First-principles data

According to PET-OMAD-S (machine-learned potential), Cd1 Ga2 Se2 Te2 (space group C2, #5) has a ΔEf of -0.4 eV atom⁻¹.
At the LDA level, Al4 Nb1 Ta3 V4 (space group Pmm2, #25) (remark: doubtful: it includes the strain energy of another functional's geometry) shows a ΔEf of -0.2 eV atom⁻¹.
At the r²SCAN level, Ba1 Se2 Sr5 Te4 (space group C2/m, #12) shows an average distance from Sr to its 6 nearest neighbors of 3.299 angstrom and an average distance from Ba to its 6 nearest neighbors of 3.398 angstrom.
According to r²SCAN, NaCrTiS4 (space group Cm) (at 2.5 GPa) has a min. optical phonon freq. at Γ (imag. as negative) of 40.71 cm^-1.
According to EAM (force field), beta1-Cu3Al (space group Fm-3m) (+2% biaxial strain in the (111) plane, other dimensions held) has an energy relative to the unstrained structure of 9.044 meV atom⁻¹ and an average in-plane stress (tensile positive) of 5.247 GPa.
According to PET-OMat-S (machine-learned potential), Al4PAsSb2 (space group Pmm2) has a ΔEf of -0.3 eV atom⁻¹.
According to PBEsol+D3, cubic CdF₂ (uniaxial strain ∥ [111]: -2.25%, transverse dimensions constant) has an energy relative to the unstrained structure of 3.764 meV atom⁻¹ and a uniaxial stress (tension positive) of -4.176 GPa.
At the PET-MAD-S 1.6 (machine-learned potential) level, Ag1 Sn1 (space group Cmcm, #63) (remark: doubtful: it relaxed to a cell whose proportions differ from the given one's by over 8%) shows a V/N of 22 Å3/atom.
At the LDA level, Cu2 Hg1 S1 Se1 Sn1 Te2 (space group P1, #1) shows a calculated band gap Eg of 0.0 eV.
According to LDA, Hg1 S2 Sn3 Te2 (space group Cm, #8) has a DOS within ~0.4 eV of EF of 0.154 states/eV per atom.
At the r²SCAN+D3(BJ) level, AgAuBr2Cl2 (space group P-1) (remark: without LO-TO splitting) shows a maximum zone-center phonon frequency (no LO-TO splitting) of 337 cm^-1.
At the PBEsol level, Hf1 Mo2 O8 (space group P-3m1, #164) (under biaxial strain of -2.4% in the (0001) plane) shows a calculated band gap Eg of 3.3 eV.
According to r²SCAN, C1 Ge1 Pb4 (space group Cm, #8) has a DOS within ~0.2 eV of EF of 0.281 states/eV per atom.
According to PET-MAD-S 1.6 (machine-learned potential), Pb6GeSn5 (space group P3m1) has a V/N of 37 Å3/atom.
At the PET-OMAD-S (machine-learned potential) level, Ag2 Hg1 S2 Se2 Sn1 (space group Fmm2, #42) (under biaxial strain of +2.4% in the (001) plane) shows a V/N of 26 Å3/atom.
According to HSE06, Sr2CoZnO2Se2 (space group P3m1) (remark: not the ground state) has a unit-cell edge length a of 4.028 angstrom, a c of 11.78 angstrom, a D_calc of 4.909 g cm⁻³ and a mean nearest-neighbour distance of 2.171 angstrom.
At the PBEsol level, B1 Ti1 W1 (space group Cmcm, #63) shows a min. optical phonon freq. at Γ (imag. as negative) of 148.4 cm^-1, an e-ph coupling constant of 0.287 and an electron mean free path at 300 K of 9.913 nm.
According to HSE06, Al2 Ga2 Se1 Te5 (space group P1, #1) has a calculated band gap Eg of 1.9 eV.
At the HISS level, C2 N2 V1 W3 (space group R-3m, #166) shows a calculated band gap Eg of 0.0 eV.
According to TASK, chalcopyrite AgInSe₂ (space group I-42d, #122) has a calculated band gap Eg of 1.0 eV. In experiments on it, the band gap is 1.18 eV.
According to r²SCAN, tetragonal scheelite LuNbO₄ ((001) plane strained biaxially by +1%, remaining dimensions unchanged) has an ε(0) of 20. In the lab, unstrained LuNbO4 (C2/c) shows a static permittivity of 17.4 (ceramic, microwave frequency (GHz)).
According to HSE06, CdMoF6 (space group R-3) (on the lattice of ZnMoF6) has a calculated band gap Eg of 2.3 eV.
According to HSE12s, La2CSe (space group P63/mmc) has a V/N of 25 Å3/atom.
At the PET-OMat-S (machine-learned potential) level, Ge3 Ru2 Si1 (space group P3m1, #156) shows a ΔEf of 0.2 eV atom⁻¹.
According to PBEsol, C2 Mo3 N3 Ta2 (space group P-6m2, #187) (remark: without LO-TO splitting) has a maximum zone-center phonon frequency (no LO-TO splitting) of 728 cm^-1.
At the r²SCAN level, Pt6 Sn1 Ta1 (space group P4/mmm, #123) shows a ΔEf of -0.6 eV atom⁻¹.
According to r²SCAN, Ni3 W1 (space group Pm-3n, #223) has a D_calc of 12.70 g cm⁻³, a mean nearest-neighbour distance of 2.342 angstrom, a unit-cell edge length a of 4.549 angstrom and a minimum nearest-neighbour distance for W of 2.543 angstrom.
According to LDA, NiAs-type CoS (space group P63/mmc) has a V/N of 12 Å3/atom. As measured, it has a volume of 12.66 Å³/atom (diffraction).
According to r²SCAN, Mg2 Pt3 Si1 (space group R-3m, #166) has a V/N of 16 Å3/atom.
At the r²SCAN+D3(BJ) level, Ga1 In1 S2 (space group P3m1, #156) shows a me* of 0.20 mₑ.
At the PBEsol level, Cu1 In1 S1 Se1 (space group I2₁2₁2₁, #24) shows a min. optical phonon freq. at Γ (imag. as negative) of 61.76 cm^-1, an average κL at 300 K of 7.789 W m-1 K-1 and an orientation-averaged phonon thermal conductivity at 300 K for isotopically pure material of 7.849 W m-1 K-1.
At the PET-OMat-S (machine-learned potential) level, Fe5Al4Si (space group P4/mmm) (remark: without LO-TO splitting) shows a maximum zone-center phonon frequency (no LO-TO splitting) of 364 cm^-1.